Sn₆Ir₄Sr in #121
functional: r2SCAN meta-GGA
formation energy: -0.45 eV/atom

WTaB₂(001) slab in #59
functional: PET-MAD, on structures that it relaxed and DFT didn't
remark: on the first side of (001), next to B and Ta
energy of N2's fragments side by side by a learned potential, which relaxed the structures: -2.75 eV

SrCaO2 in P4/mmm
functional: r2SCAN meta-GGA
formation energy: -3.05 eV/atom

CdSiN₂(100) slab in #33, against: water
functional: band alignment (HSE06, as a correction to r2SCAN+rVV10)
margin for making hydrogen at pH 7 by HSE06: 0.99 eV
margin for making oxygen at pH 7 by HSE06: 0.79 eV
limiting margin for splitting neutral water by HSE06 at the most stable face: 0.79 eV

NiCu6Al8 in Pm-3m
functional: r2SCAN meta-GGA
shear modulus: 65 GPa
Young's modulus: 168 GPa

Mo₂N₃(101̄3) slab in #193
functional: r2SCAN meta-GGA
surface energy: 1.83 J/m2

Be₂CaSrO₄(102̄) slab in #7
functional: r2SCAN+rVV10
surface energy: 1.18 J/m2

Pt₃U in #194
functional: DFT (PBEsol)
remark: the magnetic order is undecided
largest atomic moment: 1.19 μB
magnetisation: 0.22 T
size of the spin polarisation at Fermi level: 64 %
lead of parallel spins over the best other order: 2 meV per magnetic atom
observed: ordered moment = 0.03 μB (hexagonal, single crystal, for U, neutron diffraction)